MgAg2SnS4 (space group P-42m) by HSE06 -> theoretical bandgap energy 1.63 eV
monoclinic Cu2SiS3 by LDA (VWN) -> theoretical bandgap energy 1.16 eV; vs lab value: band gap = 2.56 eV (powder)
ordered Mg0.5Zn0.5S (space group P3m1), +2.4% biaxial strain in the (0001) plane by r2SCAN -> total energy per atom referenced to zero strain 8.873 meV/atom, average of the two in-plane principal stresses (tension taken as positive) 2.764 GPa
SrAlGa4 (space group P6/mmm) by PET-OMAD-S (machine-learned potential) -> mean atomic volume 20.1 Å3/atom
MoSi2-type Au2Al (space group I4/mmm), -0.5% biaxial strain in the (001) plane by PBEsol -> density of states N(E) averaged over approximately EF ± 0.2 eV 0.234 states/eV per atom, Fermi-surface average of vF 11.59 10⁵ m/s, total energy per atom referenced to zero strain 0.385 meV/atom, average of the two in-plane principal stresses (tension taken as positive) -0.786 GPa
ordered Mg0.5Zn0.5O (space group P-4m2), -2% uniaxial strain along [001] by WC -> theoretical Eg (direct) 1.938 eV; vs lab value: Mg0.5Zn0.5O (alloy, P63mc): band gap = 4.5 eV (film)
Ge3Si2C (space group I-4m2), +0.5% biaxial strain in the (001) plane by PBEsol+D3(BJ) -> density of states N(E) averaged over approximately EF ± 0.2 eV 0.047 states/eV per atom
BaSrMg4Au2Ag2 (space group Amm2) by HSE06 -> mean atomic volume 25.7 Å3/atom
Cd4BeSeTe4 (space group R3m) by r2SCAN -> enthalpy of formation -0.53 eV/atom
hexagonal hafnium diboride, +2% uniaxial strain along [1-100] by HSE06 -> frequency of the lowest Γ-point optical mode (negative values denote imaginary frequencies) 441.5 cm⁻¹
InB3SbAs3 (space group Pm) by r2SCAN -> density of states N(E) averaged over approximately EF ± 0.2 eV 0.020 states/eV per atom
InTa3B8 (space group P6/mmm) by r2SCAN-L -> density of states N(E) averaged over approximately EF ± 0.4 eV 0.256 states/eV per atom
Co3Ni (space group P-6m2) by PBEsol+SOC -> net spin moment 1.37 μB per atom
damiaoite (PtIn2), +0.75% uniaxial strain along [110] by PBEsol -> frequency of the lowest Γ-point optical mode (negative values denote imaginary frequencies) 136.8 cm⁻¹
Ni7Al (space group I4/mmm), -1.5% biaxial strain in the (100) plane by PBEsol -> net spin moment 0.31 μB per atom
Tl2SrSnTe4 (space group I-42m) by r2SCAN -> mean atomic volume 35.5 Å3/atom